First-principles data

formula & space group & system & functional & remark & result & observed \\
\hline
GaIn$_3$Se$_3$Te & P3m1 & neutral vacant Se site (site 3 of 3), 32-atom host supercell, chemical potentials taken from the elemental phases & PET-OMat-S+D3(BJ) (machine-learned potential) & - & formation energy E$_f$ 2.36 eV & - \\
Al$_2$SeTe & - & ultrathin sheet & PBE0@PBE & - & calculated energy band gap 2.88 eV & - \\
CaIn$_2$P$_2$ & P6$_3$/mmc & - & PBEsol & - & volume per atom 24.1 Å3/atom & volume = 24.39 Å³/atom (90 K, diffraction) \\
Al$_2$GaInO$_6$ & R3 & - & HSE06@PBE & - & calculated energy band gap 4.49 eV & - \\
monoclinic InSe & C2/m & sheet, 2 layers & LAK & - & electron affinity 3.63 eV & InSe (layered, R3m): electron affinity = 4.45 eV (few layers) \\
SnSi2Ge3 & I-4m2 & (100) surface, 6.1 Å film, hydrogen-capped & PET-OMAD-S (machine-learned potential) & - & γ (relative to bulk and molecular H$_2$) 0.259 J/m^2 & - \\
C$_2$Mo$_3$P & R32 & neutral vacant C site, 24-atom host supercell, chemical potentials taken from the elemental phases & PBEsol & doubtful: it includes the strain energy of another functional's geometry & formation energy E$_f$ 1.85 eV & - \\
AlAs$_5$Ga$_2$In$_2$(010) surface & Cm & t$_{film}$ = 8.2 Å & LDA & - & VBM depth below vacuum 5.22 eV & - \\